Calculated properties

rSCAN run on SnGe (space group Imm2) finished: volume = 29.0 Å^3/atom
LAK run on TaSi5C3Ge3 (space group Cm, monoclinic) finished: average DOS within approximately ±0.4 eV of the Fermi level = 0.271 states/eV per atom
PBEsol run on ZrNbO4 (space group P21) finished: calculated band-gap energy = 0.00 eV
MACE-MPA-0 (machine-learned potential) run on ordered Ga0.5Al0.5P (space group P-4m2, tetragonal), constrained to the GaAlAs2 lattice finished: B0 = 50 GPa
PBEsol run on ScZn2Ge (space group P4/mmm, tetragonal) finished: average DOS within approximately ±0.2 eV of the Fermi level = 0.276 states/eV per atom, avg. Fermi velocity vF = 8.571 10⁵ m/s
LAK run on YGaAl2N4 (space group C2/m, monoclinic), under uniaxial strain of +0.5% in the [100] direction (remark: doubtful: the cells may differ in a second way, such as a distortion that only some of them made, so their differences needn't come from the stated change) finished: calculated band-gap energy = 2.54 eV
LDA run on KScO2 (space group R-3m, rhombohedral), under uniaxial strain of -3% in the [1-100] direction finished: calculated band-gap energy = 3.37 eV
EAM (force field) run on CoNiCu (space group Imm2, orthorhombic) (remark: without LO-TO splitting) finished: highest phonon wavenumber at q = 0 (without LO–TO splitting) = 266 1/cm
PBE run on InGaAl2Sb4 (space group Cm, monoclinic) finished: volume = 31.7 Å^3/atom
PBE0@PBE run on Ga4P2SbAs (space group Cm) finished: calculated band-gap energy = 1.48 eV
PBE+D3(BJ) run on HfZr2Se6 (space group C2/m, monoclinic), under uniaxial strain of +2.4% in the [100] direction finished: longest Hf bond length in the first coordination shell = 2.683 Å, mean ε_trans = -0.415 %
r²SCAN run on NbAl5 (space group P-3m1, trigonal) finished: calculated band-gap energy = 0.00 eV
MACE-MPA-0 (machine-learned potential) run on Ti2PdPt (space group Pmm2, orthorhombic) finished: volume = 15.6 Å^3/atom
rigid-ion Morse (force field) run on BaCa2Ti3O9 (space group Cmmm, orthorhombic), under biaxial strain of +1% in the (100) plane finished: strain energy per atom = 2.555 meV per atom, average in-plane normal stress (+ tensile, − compressive) = 3.410 GPa
r²SCAN run on NbWAl6 (space group P4/mmm, tetragonal), pressurized to 4 GPa finished: average DOS within approximately ±0.2 eV of the Fermi level = 0.379 states/eV per atom
PBEsol run on Ba2SrTi3O9 (space group Cmmm, orthorhombic) finished: ΔHf = -3.20 eV atom⁻¹
PBEsol run on YHf2Zr (space group Pmm2, orthorhombic), under uniaxial strain of +3.6% in the [001] direction finished: volume = 24.0 Å^3/atom
WC run on HfZr3C4 (space group Pm-3m) finished: average DOS within approximately ±0.2 eV of the Fermi level = 0.135 states/eV per atom
HSE03 run on CdCl2 (space group R-3m, rhombohedral) finished: calculated direct gap Eg,dir = 4.763 eV; vs experimental value: band gap 6.4 eV (single crystal, near-normal-incidence reflectance)
LDA run on In2Sb2SeTe5 (space group Cm, monoclinic), constrained to the Bi2Sb2SeTe5 lattice (remark: doubtful) finished: average DOS within approximately ±0.2 eV of the Fermi level = 0.198 states/eV per atom
AM05 run on B20 NiSi (space group P2_13, cubic) finished: average DOS within approximately ±0.2 eV of the Fermi level = 0.346 states/eV per atom
PBEsol run on Mg5Ag (space group R32) finished: mass per unit volume = 3.112 g/cm3, average nearest-neighbor distance = 3.040 Å, lattice parameter along the a axis = 5.346 Å, unit-cell parameter c = 14.84 Å, mean Ag-site bond distance (CN = 12) = 3.060 Å
MACE-MPA-0 (machine-learned potential) run on FeNi3B4 (space group Pm, monoclinic) finished: lowest q = 0 optical phonon frequency ν_opt (minus sign if imaginary) = 145.8 1/cm
rev-vdW-DF2 run on SnSi4C3Ge2 (space group P3m1, trigonal) finished: average DOS within approximately ±0.2 eV of the Fermi level = 0.220 states/eV per atom